Re$_4$B$_3$ (#62)
functional: r2SCAN
average volume per atom: 10.9 A^3/atom

Ta$_5$B$_{12}$ (#191)
functional: PBE
average volume per atom: 9.5 A^3/atom

AlLiSeBr$_2$ (#21)
functional: r2SCAN
average volume per atom: 28.8 A^3/atom

BaC$_6$ (#194)
functional: r2SCAN
average volume per atom: 12.2 A^3/atom

rubidium cadmium bromide (#140)
functional: r2SCAN
average volume per atom: 32.6 A^3/atom

ScCoTe (#216)
functional: PBE
average volume per atom: 18.5 A^3/atom

MoCr$_3$S$_6$ (#148)
functional: r2SCAN
average volume per atom: 17.6 A^3/atom

Rb2PdI5 (C2/m)
functional: r2SCAN+rVV10
average volume per atom: 41.2 A^3/atom

CrTaScB$_6$ (#51)
functional: PBE
average volume per atom: 9.1 A^3/atom

zinc cyanamide (#122)
functional: r2SCANh
average volume per atom: 7.6 A^3/atom

Sr$_2$Sb$_2$O$_2$S$_3$ (#5)
functional: r2SCAN
average volume per atom: 22.3 A^3/atom

CrLi$_2$F$_4$ (#124)
functional: r2SCAN+U
average volume per atom: 14.2 A^3/atom

Pt$_4$Se$_3$Cl$_2$ (#164)
functional: r2SCAN+rVV10
average volume per atom: 20.0 A^3/atom

Fe$_2$NiSiO$_6$ (#146)
functional: r2SCAN+U
average volume per atom: 9.4 A^3/atom

mawbyite (PbFe$_2$As$_2$O$_{10}$H$_2$)
functional: r2SCAN
average volume per atom: 11.6 A^3/atom
experiment: volume 11.50 Å³/atom (diffraction)

beta-divanadium nitride
functional: PBE
average volume per atom: 10.5 A^3/atom

OsNaRb$_2$O$_6$ (#42)
functional: r2SCAN
average volume per atom: 15.4 A^3/atom

GaNbTi$_2$ (#216)
functional: PBE
average volume per atom: 16.8 A^3/atom

CoHf$_4$P (#43)
functional: r2SCAN
average volume per atom: 17.8 A^3/atom

scandium oxybromide (#59)
functional: vdW-DF3-opt2
average volume per atom: 20.1 A^3/atom
experiment: volume 20.36 Å³/atom (293 K, diffraction)

GaInZnTe$_4$ (#82)
functional: r2SCAN
average volume per atom: 32.4 A^3/atom

Ca$_4$LiC$_6$N$_3$ (#160)
functional: r2SCAN
average volume per atom: 13.1 A^3/atom

Al$_2$Nd$_2$SrO$_7$ (#139)
functional: r2SCAN
average volume per atom: 11.7 A^3/atom

Rb2SnI6 (Fm-3m)
functional: PBE
average volume per atom: 46.5 A^3/atom
experiment: volume 43.36 Å³/atom (diffraction)

In$_4$CoMgCe (#123)
functional: r2SCAN
average volume per atom: 22.9 A^3/atom

Co$_2$EuKO$_6$ (#123)
functional: r2SCAN
average volume per atom: 10.7 A^3/atom

MnP-type vanadium monosulfide
functional: PBE
average volume per atom: 13.6 A^3/atom
experiment: volume 14.11 Å³/atom (diffraction)

CsKTa2Se6 (Cm)
functional: r2SCAN+rVV10
average volume per atom: 28.9 A^3/atom

Mn$_2$LiKO$_4$ (#12)
functional: r2SCAN+U+rVV10
average volume per atom: 11.5 A^3/atom

VMn$_3$O$_6$ (#206)
functional: r2SCAN+U
average volume per atom: 10.6 A^3/atom

Ni12Ga3Sn (P4/mmm)
functional: r2SCAN
average volume per atom: 11.4 A^3/atom

TlLaOSe (P21/m)
functional: r2SCAN+rVV10
average volume per atom: 24.0 A^3/atom